Within GGA-PBEsol, wurtzite CdSe is found to have a Hill shear modulus of 14.81 GPa, a Young's modulus (Voigt–Reuss–Hill average) of 40.60 GPa, a single-crystal elastic constant C11 of 73.00 GPa, a single-crystal elastic constant C12 of 44.56 GPa and a single-crystal elastic constant C13 of 38.03 GPa. Experiment gives CdSe (P63mc) a shear modulus of 15.3 GPa, a Young's modulus of 41 GPa (polycrystal, 298 K), a C11 of 74.9 GPa (wurtzite, single crystal, 298 K, adiabatic), a C12 of 45.2 GPa and a C13 of 39.3 GPa (at room temperature, on a single crystal).
Within GGA-PBEsol, InN (at 3 GPa) is found to have a Hill shear modulus of 45.04 GPa, a Young's modulus (Voigt–Reuss–Hill average) of 121.8 GPa, a single-crystal elastic constant C11 of 204.1 GPa, a single-crystal elastic constant C12 of 116.2 GPa, a single-crystal elastic constant C13 of 98.84 GPa and a single-crystal elastic constant C33 of 205.0 GPa. In experiments on InN (P63mc), the C11 is 225 GPa (film, grazing-incidence inelastic x-ray scattering), the C13 is 108 GPa (film, grazing-incidence inelastic x-ray scattering) and the C33 is 265 GPa (film, grazing-incidence inelastic x-ray scattering). In experiments on InN (P63mc) at ambient pressure, the C12 is 104 GPa (298 K).
Ba2Co2OS2F2 [I4/mmm, no. 139] was studied in PET-OMat-S (machine-learned potential), where its Hill shear modulus equals 33.10 GPa, its Young's modulus (Voigt–Reuss–Hill average) equals 85.17 GPa, its single-crystal elastic constant C11 equals 121.8 GPa, its single-crystal elastic constant C12 equals 63.80 GPa, its single-crystal elastic constant C13 equals 39.91 GPa and its single-crystal elastic constant C33 equals 86.08 GPa.
Within EAM (force field), hexagonal close-packed Pd is found to have a Hill shear modulus of 34.89 GPa, a Young's modulus (Voigt–Reuss–Hill average) of 98.72 GPa, a single-crystal elastic constant C11 of 251.6 GPa, a single-crystal elastic constant C12 of 185.1 GPa, a single-crystal elastic constant C13 of 151.7 GPa and a single-crystal elastic constant C33 of 254.2 GPa. Measurements on Pd (Fm-3m) find a shear modulus of 43 GPa (polycrystal, coarse-grained, fully dense) and a Young's modulus of 121 GPa.
rhombohedral KNbO3 [R3m, no. 160] (at 2 GPa) was studied in GGA-PBEsol, where its Hill shear modulus equals 52.30 GPa, its Young's modulus (Voigt–Reuss–Hill average) equals 140.5 GPa, its single-crystal elastic constant C11 equals 258.8 GPa, its single-crystal elastic constant C12 equals 109.7 GPa and its single-crystal elastic constant C13 equals 88.25 GPa.
Within r²SCAN, diamond cubic Si [Fd-3m] is found to have a Hill shear modulus of 68.77 GPa, a Young's modulus (Voigt–Reuss–Hill average) of 167.2 GPa, a single-crystal elastic constant C11 of 168.7 GPa, a single-crystal elastic constant C12 of 62.52 GPa and a single-crystal elastic constant C44 of 81.79 GPa. In the lab, it shows a shear modulus of 66.2 GPa, a Young's modulus of 163 GPa, a C11 of 165.8 GPa (diamond cubic, single crystal, 298 K, p-type, 410 ohm cm), a C12 of 63.9 GPa (cubic, single crystal, 298 K) and a C44 of 79.6 GPa (cubic, single crystal, 298 K).
Within EAM (force field), Cu3Au-type PtNi3 is found to have a Hill shear modulus of 70.13 GPa, a Young's modulus (Voigt–Reuss–Hill average) of 189.4 GPa, a single-crystal elastic constant C11 of 263.0 GPa, a single-crystal elastic constant C12 of 185.1 GPa, a single-crystal elastic constant C44 of 103.9 GPa and a Poisson's ratio (Hill) of 0.350.
MgNb2O6 [Cmmm, no. 65] was studied in MACE-MPA-0 (machine-learned potential), where its Hill shear modulus equals 74.78 GPa, its Young's modulus (Voigt–Reuss–Hill average) equals 193.1 GPa, its relative energy vs. P42/mnm ordering equals 31.03 meV atom⁻¹, its Poisson's ratio (Hill) equals 0.291, its v_L (polycrystal) equals 7.353 km s⁻¹ and its isotropic aggregate V_S equals 3.991 km s⁻¹.
Within PET-OMAD-S+D3(BJ) (machine-learned potential), CsBa2AsBr2 [P-6m2, no. 187] is found to have a Hill shear modulus of 12.09 GPa, a Young's modulus (Voigt–Reuss–Hill average) of 31.04 GPa, a single-crystal elastic constant C11 of 38.15 GPa, a single-crystal elastic constant C12 of 22.13 GPa, a single-crystal elastic constant C13 of 13.22 GPa and a single-crystal elastic constant C33 of 42.48 GPa.
InAl2P2As [Imm2] was studied in GGA-PBEsol, where its Hill shear modulus equals 38.63 GPa, its Young's modulus (Voigt–Reuss–Hill average) equals 98.98 GPa, its Poisson's ratio (Hill) equals 0.281, its calculated Vickers hardness (empirical relation) equals 5.834 GPa and its v_L (polycrystal) equals 5.837 km s⁻¹.
GaB4N3As2 [R3m, no. 160] was studied in PET-MAD-S 1.6 (machine-learned potential), where its Hill shear modulus equals 42.48 GPa, its Young's modulus (Voigt–Reuss–Hill average) equals 118.5 GPa, its single-crystal elastic constant C11 equals 229.2 GPa, its single-crystal elastic constant C12 equals 206.8 GPa, its single-crystal elastic constant C13 equals 87.88 GPa and its single-crystal elastic constant C33 equals 485.6 GPa.
Within GGA-PBEsol, B4Al2P5As [Pmm2] (remark: doubtful) is found to have a Hill shear modulus of 86.12 GPa, a Young's modulus (Voigt–Reuss–Hill average) of 210.4 GPa, a Poisson's ratio (Hill) of 0.222, a calculated Vickers hardness (empirical relation) of 13.00 GPa, a v_L (polycrystal) of 8.789 km s⁻¹ and an isotropic aggregate V_S of 5.255 km s⁻¹.